{"formula": "2H-SiC", "sg": "P63mc", "case": "(10-10) surface, 21.4 Å film, hydrogen-capped", "xc": "PBE", "calculated bandgap [eV]": 2.5, "experiment": "bulk SiC (2H, P63mc): band gap = 3.3 eV"}
{"formula": "Pb4SO3", "case": "free-standing 2D crystal", "xc": "SCAN", "calculated bandgap [eV]": 1.8}
{"formula": "orthorhombic GaAl4Sb5", "sg": "#44", "case": "(100) face, d_slab = 6.5 Å", "xc": "r2SCAN", "calculated bandgap [eV]": 0.3, "experiment": "Al0.8Ga0.2Sb (alloy, F-43m): band gap = 1.49 eV (300 K, cast ingot, p-type 8.6e17 to 2.8e18 cm-3, optical)"}
{"formula": "orthorhombic Mo3WSi8", "sg": "#71", "case": "(010) face, d_slab = 3.9 Å", "xc": "PBE", "calculated bandgap [eV]": 0.0}
{"formula": "Zn4SSe2Te", "sg": "P3m1", "xc": "PBE", "calculated bandgap [eV]": 0.3}
{"formula": "MnFePdSi", "case": "(110) film, about 8 Å thick, with Cu for the outermost Fe", "xc": "r2SCAN", "calculated bandgap [eV]": 0.0}
{"formula": "orthorhombic SnSiO4", "sg": "#20", "xc": "PBE0@PBE", "calculated bandgap [eV]": 5.7}
{"formula": "TiMoSi2", "sg": "Pmn21", "case": "(100) surface, 4.0 Å film", "xc": "PBEsol", "calculated bandgap [eV]": 0.0}
{"formula": "monoclinic PbZnO2", "sg": "#11", "case": "(010) face, d_slab = 16.5 Å", "xc": "HSE06+D3(BJ)", "remark": "doubtful: the cells may differ in a second way, such as a distortion that only some of them made, so their differences needn't come from the stated change", "calculated bandgap [eV]": 2.7}
{"formula": "tetragonal In3AsSb2", "sg": "#119", "case": "(100) face, d_slab = 9.1 Å", "xc": "LDA", "calculated bandgap [eV]": 0.5}
{"formula": "trigonal Cd2AsCl", "sg": "#156", "xc": "HSE06", "calculated bandgap [eV]": 0.0}
{"formula": "MgCd2Zn3O6", "case": "(10-10) surface slab, ~10 Å thick ({11-20} of the parent hexagonal lattice), outermost Cd replaced by Hg", "xc": "HSE06@PBE", "calculated bandgap [eV]": 2.6}
{"formula": "Zn6S2Se3Te", "sg": "Pm", "xc": "HSE06@PBE", "calculated bandgap [eV]": 1.7}
{"formula": "zincblende aluminium arsenide", "xc": "HSEsol", "calculated bandgap [eV]": 2.0, "experiment": "band gap = 2.16 eV (cubic, indirect)"}
{"formula": "monoclinic MgHg2Zn3O6", "sg": "#5", "case": "(100) face, d_slab = 5.1 Å", "xc": "PBE", "calculated bandgap [eV]": 1.8}
{"formula": "WSSe", "sg": "P-3m1", "xc": "PBE", "calculated bandgap [eV]": 0.7, "experiment": "WSSe (P3m1): optical gap = 1.9 eV (film, 1 layer, 0 K, photoluminescence)"}
{"formula": "SnGeSi2O8", "sg": "Pm", "xc": "HSE06@PBE", "calculated bandgap [eV]": 4.2}
{"formula": "cubic LiRh2As", "sg": "#225", "case": "(110) face, d_slab = 8.3 Å", "xc": "r²SCAN+rVV10", "calculated bandgap [eV]": 0.0}
{"formula": "trigonal dipotassium hexafluorotitanate", "sg": "#164", "xc": "HSEsol", "calculated bandgap [eV]": 7.1}
{"formula": "Ti2NbN3", "sg": "I4/mmm", "xc": "PBEsol", "calculated bandgap [eV]": 0.0}
{"formula": "orthorhombic FeCoNi2", "sg": "#47", "xc": "PW91", "calculated bandgap [eV]": 0.0}
{"formula": "monoclinic Pt4Si3Ge", "sg": "#6", "xc": "PBEsol", "calculated bandgap [eV]": 0.0}
{"formula": "CrB4", "sg": "Immm", "case": "(110) surface, 4.8 Å film", "xc": "LDA", "remark": "doubtful", "calculated bandgap [eV]": 0.0}
{"formula": "trigonal Ti3AlN4", "sg": "#156", "case": "(11-20) face, d_slab = 6.4 Å", "xc": "r2SCAN", "calculated bandgap [eV]": 0.0}
{"formula": "1T-hafnium(IV) sulfide", "xc": "PBE+D3(BJ)", "calculated bandgap [eV]": 0.8, "experiment": "band gap = 1.9 eV"}
{"formula": "Cd3S2Se", "sg": "P3m1", "case": "(11-20) surface, 6.4 Å film", "xc": "HSE06", "calculated bandgap [eV]": 2.6}
{"formula": "cubic cesium silicofluoride", "sg": "#225", "case": "(110) face, d_slab = 6.3 Å", "xc": "HSE06@PBE", "calculated bandgap [eV]": 8.5}
{"formula": "gallium monotelluride", "case": "free-standing 2D crystal", "xc": "r2SCAN", "calculated bandgap [eV]": 1.2}
{"formula": "rhombohedral ScGa3O6", "sg": "#148", "xc": "HSEsol", "calculated bandgap [eV]": 5.2}
{"formula": "tellurium", "case": "(0001) surface slab, film thickness ~14 Å", "xc": "PBE", "calculated bandgap [eV]": 0.0}
{"formula": "trigonal InGaAs2", "sg": "#156", "case": "(11-20) face, d_slab = 6.2 Å", "xc": "r²SCAN0", "calculated bandgap [eV]": 2.4, "experiment": "Ga0.5In0.5As (alloy): band gap = 0.8 eV (polycrystal, 100 K, direct, n = 5e16 to 2.5e18 cm-3, photoconductivity)"}
{"formula": "monoclinic In2Al3As5", "sg": "#5", "xc": "HSE06@PBE", "calculated bandgap [eV]": 1.7}